Computed values

| Compound | Space group | Theory | Volume [Å³ per atom] | experiment |
|---|---|---|---|---|
| KScZr₂N₄ | #166 | DFT-PBEsol | 13.2 | - |
| Ca₁₂Be₁₇O₂₉ | #216 | DFT-r2SCAN | 11.7 | volume = 11.89 Å³/atom (diffraction) |
| RaIrAl₄ | #51 | DFT-r2SCAN | 22.6 | - |
| Tl₄Sn₃O₁₂ | #2 | DFT-r2SCAN | 13.1 | - |
| Ti₂Nb₃O₇(PO₄)₃ | #13 | DFT-r2SCAN | 11.5 | - |
| Sm3IrIn5 | P-62m | DFT-r2SCAN | 25.4 | - |
| Ba₃Zr₂S₇ | #63 | r²SCAN+rVV10 | 25.4 | Ba3Zr2S7 (I4/mmm): volume = 26.55 Å³/atom (295 K, diffraction) |
| CuGe64 | R-3m | DFT-r2SCAN | 22.8 | - |
| ScV₂O₄ | #144 | DFT-r2SCAN | 10.9 | - |
| Ac4SiP2Se | P4/mmm | r²SCAN+rVV10 | 31.8 | - |
| La₅Ge₄ | #62 | DFT-r2SCAN | 29.0 | volume = 28.46 Å³/atom (diffraction) |
| Cs₂Ga₂O(BO₃)₂ | #20 | DFT-r2SCAN | 19.3 | Cs2Ga2O(BO3)2 (P21/c): volume = 16.25 Å³/atom (295 K, diffraction) |
| IrSiTe | #61 | r²SCAN+rVV10 | 19.0 | - |
| La₂Mg₁₂O₁₅ | #115 | r²SCAN+U | 11.2 | - |
| Ga₃AlO₆ | #2 | DFT-r2SCAN | 10.2 | - |
| MgSnN₂ | #115 | r²SCAN+rVV10 | 13.8 | - |
| Pd₃CuIn₄ | #229 | r²SCAN+rVV10 | 17.0 | - |
| Ti23S25 | Pm | DFT-r2SCAN | 15.3 | - |
| ZnTa₂₇WSi₈N₄₀ | #187 | DFT-r2SCAN | 11.0 | - |
| HfMo6S14I4Br2Cl6 | C2/m | r²SCAN+D4 | 26.8 | - |
| CsTbHgSe₃ | #63 | r²SCAN+rVV10 | 30.9 | - |
| NiRuP | #216 | DFT-r2SCAN | 12.7 | - |
| Sc₂HfNbC₂N₂ | #65 | DFT-r2SCAN | 11.6 | - |
| AuVO4 | C2/c | r²SCAN+U | 15.4 | - |